Simulation summary

Task: estimate the r2SCAN meta-GGA result for a cadmium atom occupying a tin lattice site (site 2 of 5) in Sn5Rh3Y2 [Cmc21] (x_Cd = 5%).
Answer: lattice constant a 4.434 Å, lattice constant b 26.30 Å, lattice constant c 7.196 Å, mean distance from the doped site to its 4 nearest neighbours 2.816 Å and change in volume per atom -0.209 %

Q: What does r2SCAN meta-GGA give for an iron atom occupying a germanium lattice site in Co7Hf4Ge6 [Im-3m] (substituted fraction x = 1/12) (remark: doubtful)?
A: The lattice constant a is 7.792 Å, the mean distance from the doped site to its 5 nearest neighbours is 2.522 Å and the change in volume per atom is 0.480 %.

Q: What does r2SCAN+D3(BJ) give for an yttrium atom occupying a hafnium lattice site in TiHfTe4 [P2/m] (substituted fraction x = 1/4)?
A: The lattice constant a is 6.614 Å, the lattice constant b is 3.923 Å, the lattice constant c is 6.801 Å, the mean distance from the doped site to its 6 nearest neighbours is 2.994 Å and the change in volume per atom is 1.762 %.

Q: What does r2SCAN meta-GGA give for C substituting for S (4-fold site) in Nb3S4 [P63/m] (12.5% C)?
A: The lattice constant a is 9.684 Å, the lattice constant c is 3.388 Å, the mean distance from the doped site to its 4 nearest neighbours is 2.201 Å and the change in volume per atom is -2.007 %.

Task: estimate the r2SCAN+D3(BJ) result for a phosphorus atom occupying a tellurium lattice site (site 1 of 3) in Al4Ga4Te3Se5 [P3m1] (substituted fraction x = 1/9).
Answer: lattice constant a 3.865 Å, lattice constant c 32.70 Å, mean distance from the doped site to its 3 nearest neighbours 2.303 Å and change in volume per atom -1.832 %

Task: estimate the r2SCAN meta-GGA result for a titanium atom occupying a palladium lattice site in pyrite-type PdN2 (substituted fraction x = 1/16).
Answer: lattice constant a 4.971 Å, mean distance from the doped site to its 6 nearest neighbours 2.157 Å and change in volume per atom -2.910 %

Task: estimate the r2SCAN meta-GGA result for an antimony atom occupying a tellurium lattice site (site 1 of 3) in Cd5MgTe6 [P-4m2] (substituted fraction x = 1/12).
Answer: lattice constant a 4.582 Å, lattice constant c 19.96 Å, mean distance from the doped site to its 4 nearest neighbours 2.795 Å and change in volume per atom -0.240 %

Q: What does DFT (PBEsol) give for CaBaLi2P2 [C2/m]?
A: The lattice constant a is 7.600 Å, the lattice constant b is 4.388 Å, the lattice constant c is 7.679 Å, the density is 3.284 g/cm³, the mean distance to the nearest neighbour is 2.737 Å and the mean distance from Ca to its 12 nearest neighbours is 2.954 Å.

Q: What does r2SCAN meta-GGA give for GaPd2LaGe [P4/nmm]?
A: The lattice constant a is 4.345 Å, the lattice constant c is 10.32 Å, the density is 8.423 g/cm³, the mean distance to the nearest neighbour is 2.678 Å and the shortest distance between two atoms is 2.487 Å.

Q: What does r2SCAN meta-GGA give for Ni3Pt3Ti2 [Pmmm]?
A: The lattice constant a is 3.714 Å, the lattice constant b is 3.794 Å and the lattice constant c is 7.553 Å.

Q: What does r2SCAN meta-GGA give for Pd5Cu2 [C2/m]?
A: The lattice constant a is 8.541 Å, the lattice constant b is 3.818 Å, the lattice constant c is 6.121 Å, the density is 11.10 g/cm³, the mean distance to the nearest neighbour is 2.655 Å and the β of the conventional cell is 98.97 °.

Task: estimate the r2SCAN meta-GGA result for an indium atom occupying a tantalum lattice site in L12 Rh3Ta (substituted fraction x = 1/8).
Answer: lattice constant a 3.871 Å, mean distance from the doped site to its 12 nearest neighbours 2.782 Å and change in volume per atom 0.592 %

Q: What does r2SCAN meta-GGA give for perovskite KVF3 [Pm-3m] (remark: not the ground state)?
A: The lattice constant a is 4.127 Å.
In experiments on it, a = 4.1 Å.

Q: What does r2SCAN meta-GGA give for Ni2Ir8V [C2/m]?
A: The lattice constant a is 13.58 Å, the lattice constant b is 3.783 Å, the lattice constant c is 6.000 Å, the density is 19.10 g/cm³, the mean distance to the nearest neighbour is 2.635 Å and the β of the conventional cell is 105.8 °.

Task: estimate the DFT (PBEsol) result for CN5H4Cl [Cc].
Answer: lattice constant a 5.530 Å, lattice constant b 10.54 Å and lattice constant c 9.766 Å

Task: estimate the r2SCAN+rVV10 result for Pb substituting for Ta (13-fold site) in Ta2Se [P4/nmm] (1 in 16).
Answer: lattice constant a 3.414 Å, lattice constant c 10.01 Å, mean distance from the doped site to its 13 nearest neighbours 3.070 Å and change in volume per atom 3.075 %